Computed values

## Ta2O5 (C2/m), at 12 GPa
TM results
onset of strong absorption (10 per μm): 3.422 eV
reflectance at 589 nm: 18.17 %
refractive index at 589 nm: 2.486
extinction coefficient at 589 nm: 0.000
refractive index at 193 nm: 2.030
extinction coefficient at 193 nm: 1.222
experiment: Ta2O5 (phase not stated) at ambient pressure: refractive index = 2.24 (single crystal, at 514.5 nm)

## In3Al4As4P3 (R3m)
DFT (PBEsol) results
mean electron effective mass: 0.08 m_e

## WAlO4 (Cmmm), -1.5% uniaxial strain along [010]
DFT (PBEsol) results
density of states within about 0.2 eV of the Fermi level: 0.215 states/eV per atom
energy relative to the unstrained cell: 2.694 meV/atom
uniaxial stress, positive in tension: -5.915 GPa

## CaO6Br2 (C2/c)
r2SCAN meta-GGA results
hole mass (harmonic mean over directions): 1.978 m_e
shear modulus (Hill average): 16.96 GPa
Young's modulus (Hill average): 43.90 GPa
Poisson's ratio (Hill average): 0.294
longitudinal speed of sound in a polycrystal: 4.015 km/s

## OsO4 (I-42m), at 4 GPa
rev-vdW-DF2 results
hole mass (harmonic mean over directions): 3.159 m_e

## ScZr2Rh4Zn (R-3m)
rMS-RPBEl results
density of states within about 0.2 eV of the Fermi level: 0.608 states/eV per atom

## GdI3, 2D sheet
HSE06 hybrid DFT results
hole mass (harmonic mean over directions): 0.641 m_e
largest spin moment on one atom: 7.040 μB

## Ti5Mo4Cu (P4/mmm)
PET-OMat-S (machine-learned potential) results
remark: without LO-TO splitting
highest zone-center phonon frequency: 265 cm-1

## C8H7SbO2 (P21)
HSE06+D3(BJ) results
remark: doubtful
hole mass (harmonic mean over directions): 4.745 m_e

## ZnAl5 (Cmmm)
r2SCAN meta-GGA results
density: 3.523 g/cm³
mean distance to the nearest neighbour: 2.805 Å
lattice constant a: 3.966 Å
lattice constant b: 11.98 Å
lattice constant c: 3.975 Å
mean distance from the Al site to its 12 nearest neighbours: 2.814 Å

## ordered TiTe0.5Se0.5 (P-6m2)
SevenNet-l3i5 (machine-learned potential) results
formation energy: -0.86 eV/atom

## K2AuCuSe2 (C2/m)
DFT-LDA results
formation energy: -0.61 eV/atom

## LiZrIrSi (F-43m)
r2SCAN meta-GGA results
elastic constant C44: 100.2 GPa
Poisson's ratio (Hill average): 0.296
longitudinal speed of sound in a polycrystal: 5.536 km/s
transverse speed of sound in a polycrystal: 2.979 km/s
elastic Debye temperature: 403.2 K

## TaTiNbW4Cr (R-3m), R-3m order with 0% unlike pairs
DFT-LDA results
remark: doubtful: it includes the strain energy of another functional's geometry
energy relative to the R3m order: 1.441 meV/atom

## SrRuTeO6 (P312)
DFT (PBEsol) results
net magnetic moment: 0.22 μB/atom

## C2F6Hg2O6S2 (P-1)
r2SCAN+D3(BJ) results
volume: 14.5 Å³/atom
experiment: volume = 15.53 Å³/atom (diffraction)

## HfTiZr2Ni2Si6 (Cm)
DFT (PBEsol) results
density of states within about 0.4 eV of the Fermi level: 0.618 states/eV per atom

## ZnFeO2 (Pmmm)
AM05 results
net magnetic moment: 0.00 μB/atom

## alpha-O (C2/m), +1% uniaxial strain along [010]
PBEsol+SOC results
calculated band gap: 1.41 eV

## HfTiPd4 (P4/mmm)
DFT (PBEsol) results
density: 11.50 g/cm³
mean distance to the nearest neighbour: 2.710 Å

## RbPbBi (P63mc)
SevenNet-0 (machine-learned potential) results
lowest optical phonon at the zone centre (negative if imaginary): 15.37 cm⁻¹

## Na3Cl2Br (P-3m1)
PBEsol+D3 results
calculated smallest direct gap: 4.344 eV

## Ag3NbSe3Te (R3m)
DFT (PBEsol) results
formation energy: -0.34 eV/atom

## Nb4WCr3N4 (Amm2), -0.5% uniaxial strain along [100]
r2SCAN meta-GGA results
longest distance from N to its first shell of neighbours: 2.347 Å
mean transverse strain: 0.136 %

## stannite Cu2MnGeSe4
DFT (PBEsol) results
density of states within about 0.2 eV of the Fermi level: 0.194 states/eV per atom
spin polarisation near the Fermi level: 8.46 %
shear modulus (Hill average): 22.11 GPa
Young's modulus (Hill average): 59.74 GPa
elastic constant C11: 85.01 GPa
elastic constant C12: 61.81 GPa

## In3BAs4 (Cm)
r2SCAN meta-GGA results
volume: 24.3 Å³/atom

## V2Sn (I4/mmm)
rSCAN results
volume: 15.7 Å³/atom

## ordered Sn0.25Ge0.75Se0.75Te0.25 (Pm), +2.25% shear strain between [010] and [100]
GLLB-SC results
calculated band gap: 0.94 eV

## Cu2Cr3TaS8 (R-3m)
r2SCAN meta-GGA results
remark: not the ground state
formation energy: -0.99 eV/atom

## Ce2Rh3Al (R-3m)
DFT (PBEsol) results
volume: 17.5 Å³/atom

## Li2AuSb (F-43m), +1.5% uniaxial strain along [110]
LAK results
volume: 18.5 Å³/atom
experiment: unstrained Li2AuSb (F-43m): volume = 16.71 Å³/atom (diffraction)

## SrBiFeNbO6 (R3), -1.5% biaxial strain in the (0001) plane
PBE0-1/3 results
largest spin moment on one atom: 3.694 μB